{"formula": "trigonal Na2BaTe2", "sg": "P-3m1", "xc": "r²SCAN", "mean atomic volume [Å³ per atom]": 37}
{"formula": "monoclinic Sc5Re2O12", "sg": "C2/m", "xc": "r²SCAN", "mean atomic volume [Å³ per atom]": 11}
{"formula": "Li2CuP", "sg": "P63/mmc", "measured": "volume 13.67 Å³/atom (150 K, diffraction)", "xc": "HSE06", "mean atomic volume [Å³ per atom]": 14}
{"formula": "zinc-blende gallium(III) antimonide", "xc": "r²SCAN", "mean atomic volume [Å³ per atom]": 29}
{"formula": "Fe2W3O12", "sg": "R-3", "xc": "r2SCAN+U", "mean atomic volume [Å³ per atom]": 17}
{"formula": "orthorhombic Ga9Ge2BiAs6", "sg": "Imm2", "xc": "r²SCAN", "mean atomic volume [Å³ per atom]": 24}
{"formula": "orthorhombic Mg10Sb2Te7", "sg": "Imm2", "xc": "r2SCAN+rVV10", "mean atomic volume [Å³ per atom]": 32}
{"formula": "tetragonal Li2Mg30Zn8O39", "sg": "P4/mmm", "xc": "r²SCAN", "mean atomic volume [Å³ per atom]": 9}
{"formula": "orthorhombic Ag2Se (disilver selenide)", "sg": "Cmcm", "measured": "Ag2Se (P212121): volume 19.86 Å³/atom (290 K, diffraction)", "xc": "r²SCAN", "mean atomic volume [Å³ per atom]": 19}
{"formula": "orthorhombic BeGaB3O7", "sg": "C222_1", "xc": "HSE06", "mean atomic volume [Å³ per atom]": 8}
{"formula": "trigonal NdPa2O6", "sg": "P-3m1", "xc": "r²SCAN", "mean atomic volume [Å³ per atom]": 14}
{"formula": "NaHg2InTe4", "sg": "I-42m", "xc": "r2SCAN+rVV10", "mean atomic volume [Å³ per atom]": 36}